Simulation summary

AlBNSb (P3m1) | optB88-vdW (remark: doubtful) | mean Fermi velocity ⟨vF⟩: 9.049 10⁵ m/s
Mo2SeTe (P3m1) | optB88-vdW | formation energy: 0.2 eV atom⁻¹
CNNbTi (P3m1) | PET-MAD-S 1.6 (machine-learned potential) | frequency of the lowest Γ-point optical mode (negative values denote imaginary frequencies): 73.08 cm-1
HfO8Ti2W (C222), +1% biaxial strain in the (001) plane | PBEsol | lattice parameter a: 5.574 Å | lattice parameter b: 9.839 Å | cell length c: 5.448 Å | calculated density: 6.515 g/cm3 | mean nearest-neighbor separation: 1.964 Å | shortest center-to-vertex distance in the Ti coordination polyhedron: 1.954 Å
AlGaInN3 (P3m1), -1.5% biaxial strain in the (11-20) plane | PBE | strain energy: 6.924 meV atom⁻¹ | average in-plane normal stress (+ tensile, − compressive): -7.100 GPa
InN2Sc (P4/mmm) | SevenNet-l3i5+D3(BJ) (machine-learned potential) | atomic volume: 12 Å^3/atom
S6Se2Sn3V (P2/m), +1.6% biaxial strain in the (001) plane | PBE+D3(BJ) | magnetization M: 0.1 μ_B/atom
Ga4TeSe2S (P3m1) | PBEsol+D3(BJ) | electron effective mass: 0.11 m_0
cotunnite-type H2Sr (Pnma) | PBE | atomic volume: 15 Å^3/atom; vs expt.: volume = 14.93 Å³/atom (293 K, diffraction)
alpha-GeTe (R3m), +1.5% uniaxial strain along [11-20] | LDA | strain energy: 1.450 meV atom⁻¹ | uniaxial tensile stress (negative in compression): 1.200 GPa
Bi2Sb2Se3Te3 (Pm), -1.5% biaxial strain in the (001) plane | PBE+D3(BJ) | calculated energy band gap: 0.2 eV
Cd3S3Se2Zn2 (Cm), +0.75% uniaxial strain along [001] | Stillinger-Weber (force field) | strain energy: 0.428 meV atom⁻¹ | uniaxial tensile stress (negative in compression): 0.757 GPa
FeGaMo (I4mm), +2.4% uniaxial strain along [001] | AM05 (remark: doubtful) | DOS near EF (about ±0.2 eV): 0.707 states/eV per atom | mean Fermi velocity ⟨vF⟩: 3.101 10⁵ m/s | strain energy: 2.234 meV atom⁻¹ | uniaxial tensile stress (negative in compression): 2.748 GPa
cubic O3SrTi, +4.5% biaxial strain in the (001) plane, other dimensions held | PBEsol (remark: without LO-TO splitting) | ω_max(Γ): 482 cm-1; vs expt.: unstrained O3SrTi (cubic perovskite, Pm-3m): highest zone-centre phonon = 546.1 cm⁻¹ (single crystal, 300 K, FTIR reflectivity)
Al3LuO6 (R3) | PBE | atomic volume: 10 Å^3/atom
Mo2SSe3 (Imm2), +2% biaxial strain in the (010) plane | r2SCAN | electron effective mass: 0.61 m_0
Ge2HfO8Zr (I-4m2) | PBE | calculated minimum vertical band gap: 3.990 eV
cubic BaO3Zr (Pm-3m), +1% uniaxial strain along [111] | RPBE | atomic volume: 16 Å^3/atom; vs expt.: unstrained BaO3Zr (Pm-3m): volume = 14.73 Å³/atom (diffraction)
Cd2HgZnSe4 (Cm), +2% biaxial strain in the (001) plane | PBE0@PBE | calculated energy band gap: 1.2 eV
löllingite-type As2Ru | PBE | lattice parameter a: 5.485 Å | lattice parameter b: 6.241 Å | cell length c: 3.010 Å | calculated density: 8.086 g/cm3 | mean nearest-neighbor separation: 2.465 Å | shortest center-to-vertex distance in the Ru coordination polyhedron: 2.465 Å; vs expt.: a = 5.428, b = 6.183, c = 2.969 Å (diffraction, on the paper's own axes), density = 8.364 g/cm³ (loellingite, 298 K)
HfO6Sr2Zr (P4/mmm) | r2SCAN | formation energy: -3.6 eV atom⁻¹
Ag2CoSb (Fm-3m) | PBE (remark: not the ground state) | formation energy: 0.5 eV atom⁻¹
Ba2O6SnZr (P4/mmm) | PBEsol | K0: 158 GPa
PtPd3SiGe3 (Pm), on the lattice of PtNi3SiGe3 | PBEsol | DOS near EF (about ±0.2 eV): 0.219 states/eV per atom